Calculated properties

cubic ZrNi₂Zn intermetallic (Fm3̄m) / DFT (r2SCAN) / formation energy: -0.39 eV/atom
trigonal Na₃SbO₃ (P3̄) / DFT-PBE / formation energy: -1.45 eV/atom
rhombohedral calcium zirconium oxide (R3c) / DFT (r2SCAN) / formation energy: -3.58 eV/atom [measured: CaZrO3 (Pnma): formation enthalpy -1767 kJ/mol (298 K, Kubaschewski's thermochemical tables)]
wurtzite manganese monoxide / PBE0 / formation energy: -1.94 eV/atom [measured: MnO (manganosite, Fm-3m): formation enthalpy -385.22 kJ/mol (298 K, calorimetry)]
triclinic RuSb₂Te (P1̄) / r²SCAN+rVV10 / formation energy: -0.31 eV/atom
tetragonal potassium aluminum fluoride (KAl₂F₇) (P4/mbm) / DFT (r2SCAN) / formation energy: -3.73 eV/atom
tetragonal cesium indium telluride (CsInTe₂) (I4/mcm) / DFT-PBE / formation energy: -0.73 eV/atom
monoclinic OsSbP (P2₁/c) / r²SCAN+rVV10 / formation energy: -0.26 eV/atom
rhombohedral nickel scandium oxide (NiScO₂) (R3̄m) / r²SCAN+U / formation energy: -2.48 eV/atom
hexagonal La₃NbSn₅ intermetallic (P6₃/mcm) / DFT (r2SCAN) / formation energy: -0.67 eV/atom
hexagonal CaCdPb intermetallic (P6₃mc) / DFT-PBE / formation energy: -0.40 eV/atom
tetragonal Gd₂Ag₂Zn intermetallic (P4/mbm) / DFT (r2SCAN) / formation energy: -0.20 eV/atom
rhombohedral potassium vanadium tungsten chloride (KVWCl₆) (R3) / r²SCAN+U+rVV10 / formation energy: -1.52 eV/atom
Ni6PdPt (P4/mmm) / DFT-PBE / formation energy: -0.02 eV/atom
CrU2N3 (Immm) / DFT (r2SCAN) / formation energy: -1.36 eV/atom
orthorhombic cesium yttrium beryllium selenide (CsYBeSe₃) (Cmcm) / hybrid DFT (HSE06) / formation energy: -1.60 eV/atom